Compound; Space group; System; Method; Remark; Result; observed
scandium disilicide (ScSi₂); P6/mmm; -; MACE-MPA-0 (machine-learned potential); -; volume 16.9 Å³/atom; volume = 15.02 Å³/atom (diffraction)
HfZrPt4Ni2; I4/mmm; -; DFT (PBEsol); -; "longitudinal speed of sound in a polycrystal 4.856 km/s; transverse speed of sound in a polycrystal 2.624 km/s; elastic Debye temperature 354.5 K"; -
Mg₂Hg₂ZnS₅; Cm; -; HSE06 hybrid DFT; -; calculated band gap 2.12 eV; -
ScFeCo₂C; P4/mmm; -; SOGGA; -; "density of states within about 0.4 eV of the Fermi level 0.675 states/eV per atom; spin polarisation near the Fermi level -25.76 %; largest spin moment on one atom 0.505 μB"; -
YAl₃O₆; R3̄; -; DFT (PBEsol); -; bulk modulus 177 GPa; -
CdZn₃SeTe₂S; Pm; -; DFT (PBEsol); -; bulk modulus 55 GPa; -
In₂AlN₃; P3̄m1; biaxially strained by -1.6% in the (0001) plane; PBEsol+D3; -; calculated band gap 1.21 eV; -
Be₅Se₂Te₃; I4̄m2; -; DFT (PBEsol); -; formation energy -0.50 eV/atom; -
zinc monosulfide (ZnS); R3m; biaxially strained by +4.5% in the (0001) plane; DFT (PBEsol); -; "energy relative to the unstrained cell 35.55 meV/atom; mean in-plane stress, positive in tension 6.182 GPa"; -
Mg2SiO4; P-3m1; +1.5% biaxial strain in the (0001) plane; r2SCAN meta-GGA; without LO-TO splitting; highest zone-center phonon 981 cm-1; unstrained Mg2SiO4 (Fd-3m): highest zone-centre phonon = 834 cm⁻¹ (Raman)
B₄N₂AsP; Pm; 1.5 GPa; r2SCAN meta-GGA; -; volume 9.0 Å³/atom; -
Mo₃WN₄; P6̄m2; under uniaxial strain of -1.6% in the [112̄0] direction; AM05; -; density of states within about 0.2 eV of the Fermi level 0.507 states/eV per atom; -